Ba<sub>2</sub>FeTaO<sub>6</sub> (barium iron tantalate) in #225, P4/mmm configuration, 100% heteroatomic pairs by DFT-HSE06 (remark: not the ground state) -> largest local spin magnetic moment μ<sub>spin</sub> 4.237 Bohr magnetons
LiMnAs in #129, (100) biaxial strain, ε = -0.5% by DFT (LDA) -> largest local spin magnetic moment μ<sub>spin</sub> 3.490 Bohr magnetons; vs lab value: LiMnAs (P4/nmm): ordered moment 3.72 μB (for Mn, at 1.6 K, by neutron diffraction, on a powder)
VPtSe3Te in Cm, monoclinic, +3% biaxial strain in the (100) plane by MS-PBEl -> largest local spin magnetic moment μ<sub>spin</sub> 1.409 Bohr magnetons
Fe in Fm-3m, +1.5% uniaxial strain along [111], other dimensions held by PBEsol+SOC (remark: doubtful) -> largest local spin magnetic moment μ<sub>spin</sub> 0.450 Bohr magnetons; vs lab value: unstrained Fe (γ (fcc)): ordered moment 0.7 μB (for Fe, precipitates in fcc copper, 1.5-4.6 K, neutron diffraction)
Na<sub>2</sub>VS<sub>2</sub>F in #12, +2.25% [010]/[100] shear strain by HISS (remark: doubtful: the result may have an error that comes from the set-up or the analysis) -> largest local spin magnetic moment μ<sub>spin</sub> 1.850 Bohr magnetons
C<sub>8</sub>H<sub>5</sub>NiS<sub>5</sub> in #4, P = 1.5 GPa by r²SCAN+D3(BJ) -> largest local spin magnetic moment μ<sub>spin</sub> 0.451 Bohr magnetons
TiMnCrO<sub>6</sub> in #149, +3.6% [0001]/[1-100] shear strain by TASK (remark: not the ground state) -> largest local spin magnetic moment μ<sub>spin</sub> 3.068 Bohr magnetons
CdCo<sub>3</sub>V<sub>4</sub>O<sub>12</sub> in #204 by BEEF-vdW -> largest local spin magnetic moment μ<sub>spin</sub> 1.448 Bohr magnetons